Calculated properties

rhombohedral RbCs4AuP2 [R-3m] by DFT-LDA → K0 23 GPa
tetragonal K5AuO2S [P4/mmm] by MACE-MPA-0+D3(BJ) (machine-learned potential) → minimum optical phonon frequency ω_min at the Γ point (imaginary modes negative) 54.38 cm⁻¹
Y2C electride [R-3m], (0001) plane strained biaxially by +1.6%, remaining dimensions unchanged by HSE06 hybrid DFT → density of states within about 0.2 eV of the Fermi energy 0.535 states/eV per atom, average electron speed at the Fermi level 1.993 10⁵ m/s, strain energy 7.379 meV atom⁻¹, average in-plane stress (tensile positive) 3.174 GPa
GaAl2P2Sb [I-4m2] by AM05 → theoretical minimum direct band gap 1.068 eV
hexagonal SrMgAl4 [P6/mmm], under uniaxial strain of -1% in the [11-20] direction by DFT (PBEsol) (remark: doubtful: the k-mesh, or the interpolation on it, may be too coarse; without LO-TO splitting) → top zone-centre optical mode 322 cm⁻¹
hexagonal BaFCl [P-6m2] by r2SCAN meta-GGA (remark: doubtful: two programs disagree under PBEsol) → lattice thermal conductivity perpendicular to the c axis at 300 K 2.304 W/(m·K)
trigonal NaTl2GaF6 [P-3m1] by DFT (PBEsol) → single-crystal elastic constant C33 44.08 GPa, single-crystal elastic constant C44 5.09 GPa, polycrystalline Poisson's ratio ν (Hill average) 0.229, vL (polycrystal) 2.016 km/s, transverse elastic wave velocity in the polycrystal 1.194 km/s, ΘD (elastic) 149.4 K
HfIn3N4 [Pm-3m], +1.6% biaxial strain in the (110) plane by HSE06 hybrid DFT (remark: without LO-TO splitting) → top zone-centre optical mode 498 cm⁻¹
rhombohedral CdZn4SSe4 [R3m] by r2SCAN meta-GGA (remark: without LO-TO splitting) → top zone-centre optical mode 317 cm⁻¹
BaZn3Si [I4mm] by DFT (PBEsol) → K0 62 GPa
monoclinic GaAlS3 [Cc], under uniaxial strain of +0.5% in the [001] direction by r2SCAN meta-GGA → longest S–X distance (X = first-shell neighbor) 2.333 Å, avg. transverse strain εT -0.129 %
tetragonal SrRuP [P4/nmm], biaxial ε∥ = -1.6%, (001) plane by r2SCAN meta-GGA → theoretical VBM–CBM gap 0.00 eV
trigonal Ti2SnS3Se3 [P3m1] by r2SCAN meta-GGA → theoretical VBM–CBM gap 0.00 eV
hexagonal TiTaAlC [P63mc] by BEEF-vdW → V/N 14.1 Å^3/atom
T′-La2CuO4, biaxial ε∥ = -2.25%, (100) plane by DFT-LDA → V/N 13.5 Å^3/atom; vs expt.: unstrained La2CuO4 (Cmce): volume 13.58 Å³/atom (diffraction)
PtZn3 [P63/mmc] by HSE06 hybrid DFT → enthalpy of formation -0.45 eV atom⁻¹